* BiLaNi in No. 216, +2.4% shear strain between [001] and [110]: HISS+SOC computed Eg 0.33 eV
* Mg3Cd2HgSe6 in P3m1: HSE06 computed Eg 1.49 eV
* GaIn2O6Y in No. 187: WC computed Eg 1.41 eV
* Ca2CdPt2 in No. 71: BEEF-vdW computed Eg 0.00 eV
* Cd3PbS3Te in No. 156: TPSS computed Eg 0.66 eV
* Al2Cu4Y in No. 139: HSE03 computed Eg 0.00 eV
* HfK2PbTe4 in No. 10: HSE06 computed Eg 0.91 eV
* Ca2CdS3 in Immm: r2SCAN+D3(BJ)-ATM computed Eg 1.06 eV
* AlGa2P3 in No. 20: HSE06 computed Eg 2.31 eV
* Bi2Se2IBr in Pm, +2.4% uniaxial strain along [001], other dimensions held: HSE06+D3 computed Eg 1.89 eV
* Sr2IrPtC2 in Pmmm: r²SCAN computed Eg 0.00 eV
* ClF3H2Na2 in No. 6: QSGW computed Eg 9.89 eV
* At4Cd4Cl3F in No. 121: DD-r2SCANH computed Eg 1.65 eV
* Be2CdS2Se in Cmc21: HSE06 computed Eg 3.61 eV
* AgAuGeTe4Zn in No. 82, on the lattice of AgAuCdGeTe4: GAM computed Eg 0.00 eV
* CdSSeTe2Zn3 in No. 6: evGW0@PBEsol computed Eg 1.29 eV
* BaLa2O4 in Cmcm: evGW0@PBEsol computed Eg 4.22 eV
* AgNb3O8 in No. 15: r2SCAN+D3(BJ)-ATM computed Eg 1.93 eV
* HfPRu in No. 189: HSE06 computed Eg 0.00 eV; vs expt.: band gap 0 eV (a metal, no gap)
* H6Mg2Sr in No. 162, -2.25% biaxial strain in the (11-20) plane: LDA computed Eg 2.47 eV
* O5Ta2 in No. 59, +3% uniaxial strain along [010]: MN15 computed Eg 5.47 eV; vs expt.: unstrained O5Ta2 (Amm2): band gap 4.0 eV (powder, diffuse reflectance)
* hexagonal LiO, -1.5% uniaxial strain along [11-20], other dimensions held: r²SCAN computed Eg 2.74 eV; vs expt.: unstrained LiO (P63/mmc): optical gap 3.0 eV (powder, 295 K, UV/Vis diffuse reflectance)
* PSe2 in No. 5: DSH computed Eg 2.02 eV
* MgZr2 in No. 139: HSE06 computed Eg 0.00 eV
* MoSi6W2 in No. 69: rMS-RPBEl computed Eg 0.00 eV
* AlPtW6 in No. 200: HSE06 computed Eg 0.00 eV
* BrCl2In in No. 12, +4.5% shear strain between [010] and [001]: r2SCAN+D3(BJ) computed Eg 3.62 eV
* In5AsSb4 in I-4: HSE12 computed Eg 0.45 eV
* Pt4Pd in R-3m: HSE06 computed Eg 0.00 eV
* BaO3Ti in No. 38: RS-DDH computed Eg 4.01 eV; vs expt.: BaO3Ti (tetragonal, P4mm): band gap 3.3 eV
* Pt2Si in No. 139, +5.4% shear strain between [110] and [001]: HSE06 computed Eg 0.00 eV
* CuInScY in No. 216: LDA computed Eg 0.00 eV